Simulation summary

NbTi3C2N2 (space group I4/mmm) by GFN1-xTB (tight binding) (remark: without LO-TO splitting) => highest zone-center phonon 699 cm-1
W2MoS4Se2 (space group P-6m2) by HSE06+D3(BJ) (remark: without LO-TO splitting) => highest zone-center phonon 464 cm-1
ZrNb2N (space group P4/nmm) by r²SCAN (remark: without LO-TO splitting) => highest zone-center phonon 528 cm-1
Cd4Zn2Se2Te3S (space group P1), +2% (100) biaxial strain, out-of-plane dimension fixed by MACE-MPA-0 (machine-learned potential) (remark: without LO-TO splitting) => highest zone-center phonon 236 cm-1
ScInS2 (space group P63/mmc) by MACE-MPA-0 (machine-learned potential) (remark: without LO-TO splitting) => highest zone-center phonon 352 cm-1
SrCa2LaNi (space group P4/mmm), -2.25% biaxial strain in the (100) plane by SevenNet-l3i5 (machine-learned potential) (remark: without LO-TO splitting) => highest zone-center phonon 214 cm-1
Ni4AgSb (space group C2/m) by r²SCAN (remark: without LO-TO splitting) => highest zone-center phonon 246 cm-1
Ba3PtAu2P3 (space group R32) by GGA-PBEsol (remark: without LO-TO splitting) => highest zone-center phonon 309 cm-1
LaOBr (lanthanum oxybromide) (space group P4/nmm), at a pressure of 1.5 GPa by PET-OMAD-S (machine-learned potential) (remark: without LO-TO splitting) => highest zone-center phonon 392 cm-1
LaAl2LuO6 (space group P3m1) by r²SCAN+D3(BJ) (remark: without LO-TO splitting) => highest zone-center phonon 869 cm-1
Sr2Ca2Bi2S (space group I4/mmm) by rev-vdW-DF2 (remark: without LO-TO splitting) => highest zone-center phonon 394 cm-1
HgMnSe2 (space group R3m) by r²SCAN (remark: not the ground state; without LO-TO splitting) => highest zone-center phonon 223 cm-1
Tl2Se (thallous selenide) (space group P-3m1), lattice parameters set to In2Se values by SevenNet-0 (machine-learned potential) (remark: without LO-TO splitting) => highest zone-center phonon 119 cm-1
La2ScGa2 (space group Immm) by GGA-PBEsol (remark: without LO-TO splitting) => highest zone-center phonon 187 cm-1
MoPtNi2 (space group Pmm2) by GGA-PBEsol (remark: without LO-TO splitting) => highest zone-center phonon 263 cm-1
Ge6S2Te3Se (space group Cm) by GGA-PBEsol (remark: without LO-TO splitting) => highest zone-center phonon 228 cm-1
Y2NiZnSi2 (space group Pmm2) by PET-OMat-S (machine-learned potential) (remark: without LO-TO splitting) => highest zone-center phonon 360 cm-1
ordered Mg0.5Cd0.5SnP2 (space group I-4) by PET-OMAD-S (machine-learned potential) (remark: without LO-TO splitting) => highest zone-center phonon 360 cm-1
Mg2SO (space group Cmmm), shear strain of +5.4% between the [010] and [100] directions by r²SCAN (remark: without LO-TO splitting) => highest zone-center phonon 548 cm-1
Lu2C3N6 (space group R32), +2.25% (10-10) biaxial strain, out-of-plane dimension fixed by r²SCAN (remark: without LO-TO splitting) => highest zone-center phonon 2044 cm-1 [expt.: unstrained Lu2C3N6 (R-3c): highest zone-centre phonon 2080 cm⁻¹ (infrared)]
ordered Hf0.75Ti0.25O2 (space group C2/m), -0.8% biaxial strain parallel to (001) by GGA-PBEsol (remark: without LO-TO splitting) => highest zone-center phonon 797 cm-1
GaSb3Se4Te2 (space group R3m), -0.8% biaxial strain parallel to (0001) by rVV10 (remark: without LO-TO splitting) => highest zone-center phonon 188 cm-1
NiPtAl2 (space group P4/mmm) by HSE (remark: without LO-TO splitting) => highest zone-center phonon 340 cm-1
SnGeSTe (space group Pm) by GGA-PBEsol (remark: without LO-TO splitting) => highest zone-center phonon 218 cm-1